La2Cu2O5 (Pbam): calculated and measured properties

Volume. Calculations give 12.36 Å³/atom with r²SCAN+SOC, 12.7 Å³/atom with GGA-PBE, 12.19 Å³/atom with r²SCAN+D3(BJ), 12.62 Å³/atom with MACE-MPA-0 (machine-learned potential), 12.04 Å³/atom with GGA-PBEsol, 12.49 Å³/atom with r²SCAN+U, 12.42 Å³/atom with HSE, 12.61 Å³/atom with SevenNet-l3i5 (machine-learned potential), 12.35 Å³/atom with r²SCAN and 12.2 Å³/atom with PET-MAD-S 1.6 (machine-learned potential). Experiment gives 12.53 Å³/atom (diffraction) and 12.44 Å³/atom (10 K, diffraction).

Néel temperature. Calculations give 245 K with r²SCAN linear response, Monte Carlo and 246 K with r²SCAN. In the lab it is 120 K (by NMR and muon spin relaxation).